First-principles data

We ran HSE06 on Tl2HfO3 (Cmc21, no. 36) and found that its computed minimum direct band gap is 3.27 eV and its computed fundamental gap including spin–orbit effects is 2.73 eV. When Na2ThN2 (P-3m1) is calculated with HSE06, the computed minimum direct band gap is 3.17 eV and the computed fundamental gap including spin–orbit effects is 2.71 eV. When CaPbS2 (Cmmm) is calculated with HSE06, the computed minimum direct band gap is 2.82 eV. When BiSbSe3 (P21/c, no. 14) is calculated with HSE06, the computed minimum direct band gap is 1.33 eV and the computed fundamental gap including spin–orbit effects is 1.12 eV. When Rb2Li3CuSeS2 (C2/m, no. 12) is calculated with HSE06, the computed minimum direct band gap is 2.29 eV and the computed fundamental gap including spin–orbit effects is 2.26 eV. When GaTaO4 (I41md) is calculated with PBE0, the computed minimum direct band gap is 4.84 eV, the density ρ is 8.04 g/cc and the energy relative to competing phases is 44 meV per atom. We ran HSE06 on Cu3TaTe4 (P-43m) and found that its computed minimum direct band gap is 2.25 eV and its computed fundamental gap including spin–orbit effects is 1.61 eV. We ran HSE06 on LiAl5Sb5I (Pmn21, no. 31) and found that its computed minimum direct band gap is 1.85 eV. We ran HSE06 on Na3Pr2YO6 (C2/c) (remark: 4f levels left out) and found that its computed minimum direct band gap is 5.51 eV. We ran r2SCAN on Ag2HgSiSeS3 (Cm) and found that its computed minimum direct band gap is 0.88 eV. When LiSr4B3N6 (Im-3m, no. 229) is calculated with HSE06, the computed minimum direct band gap is 4.23 eV. We ran HSE06 on MgZnSiO4 (Pnma, no. 62) and found that its computed minimum direct band gap is 5.24 eV. We ran HSE06 on BaY2Te4 (I-42d, no. 122) and found that its computed minimum direct band gap is 1.83 eV. When Sr2Ca(SO4)F4 (Pmma, no. 51) is calculated with HSE06, the computed minimum direct band gap is 7.50 eV, the density ρ is 3.84 g/cc and the energy relative to competing phases is 38 meV per atom. We ran r2SCANh on AgRhSe2 (R3m, no. 160) and found that its computed minimum direct band gap is 1.26 eV, its computed fundamental gap including spin–orbit effects is 0.88 eV, its density ρ is 7.39 g/cc and its energy relative to competing phases is 3 meV per atom. When NaSbTe2 (R-3m, no. 166) is calculated with HSE06, the computed minimum direct band gap is 1.45 eV and the computed fundamental gap including spin–orbit effects is 0.97 eV. Experiment gives NaSbTe2 (alloy, Fm-3m) a band gap of 0.47 eV.